DFT results

Compound & Symmetry & Case & Functional & Mean atomic volume [A^3/atom] & measured \\
\hline
LiZrIrSn & F-43m & - & r2SCAN+rVV10 & 17 & - \\
Lu5CN4 & I4/m & - & DFT-r2SCAN & 13 & - \\
In2SeS & R3m & - & r2SCAN+rVV10 & 28 & - \\
(NF$_{3}$)$_{2}$·HF & C2 & - & r2SCAN+rVV10 & 13 & - \\
SbNOF₈ & P1, No. 1 & nonmagnetic calculation & r2SCAN+rVV10 & 13 & - \\
Cs2ZnHfTe4 & C2/c & - & r2SCAN+rVV10 & 41 & - \\
YMg$_{2}$Zr$_{5}$CN$_{7}$ & I4mm & - & DFT-r2SCAN & 12 & - \\
TiTaMo & C2/m & - & DFT-r2SCAN & 17 & - \\
perovskite BiInO$_{3}$ & Pna2$_{1}$ & - & r2SCANh & 14 & volume 13.99 Å³/atom (diffraction) \\
MgZn$_{3}$Se$_{4}$ & P$\bar{4}$3m & - & DFT-r2SCAN & 24 & - \\
Ge$_{5}$P$_{12}$Se$_{5}$ & P2$_{1}$/m & - & r2SCAN+rVV10 & 24 & - \\
YReC$_{2}$ & P6$_{3}$/mmc & - & DFT-r2SCAN & 12 & - \\
HfZrMoTe2 & I4mm & - & r2SCAN+D4 & 24 & - \\
Ag2Sc3AsTe4 & R-3m & - & r2SCAN+rVV10 & 25 & - \\
BeZnAs2 & Pca21 & - & HSEsol & 17 & - \\
α-cristobalite SiO$_{2}$ & - & - & DFT-HSE06 & 15 & volume 14.36 Å³/atom (301 K, diffraction) \\
FeIr$_{5}$ & Cmmm & - & DFT-r2SCAN & 14 & - \\
Y$_{2}$Bi$_{3}$Te & P4/nmm & - & r2SCAN+rVV10 & 30 & - \\
SnGeTe$_{2}$ & R3m & - & HSEsol & 29 & - \\
NiGa12O19 & R-3 & - & DFT-r2SCAN & 10 & - \\
TiTaO$_{4}$ & Cmm2 & - & DFT-PBEsol & 11 & - \\
BaTa$_{6}$O$_{16}$ & Amm2 & - & r2SCANh & 13 & - \\
Cu$_{4}$ZnSn & F$\bar{4}$3m & - & DFT-r2SCAN & 14 & - \\
Cu$_{3}$Sn$_{2}$Ge$_{3}$P$_{6}$ & I$\bar{4}$3m & - & DFT-HSE06 & 19 & - \\
Ba$_{3}$GaN$_{3}$ & P2$_{1}$/c & - & DFT-r2SCAN & 20 & - \\
Sc$_{3}$InO$_{6}$ & Ibca & - & DFT-r2SCAN & 12 & - \\
ScNb$_{4}$B$_{6}$P$_{2}$ & P$\bar{6}$m2 & - & DFT-r2SCAN & 11 & - \\
RuCO3 & R-3c & - & HSE06+D3 & 9 & - \\
tetragonal SiS$_{2}$ & I$\bar{4}$2d & - & r2SCAN+rVV10 & 22 & volume 21.34 Å³/atom (diffraction) \\
Re$_{3}$Ru$_{2}$OsB$_{9}$ & P6$_{3}$mc & - & DFT-r2SCAN & 10 & - \\
BaFe$_{2}$S$_{3}$ & Pmc2$_{1}$ & - & DFT-r2SCAN & 22 & BaFe2S3 (Cmcm): volume 21.70 Å³/atom (diffraction) \\
TiGeVO6 & P-421m & - & r2SCAN+U & 10 & - \\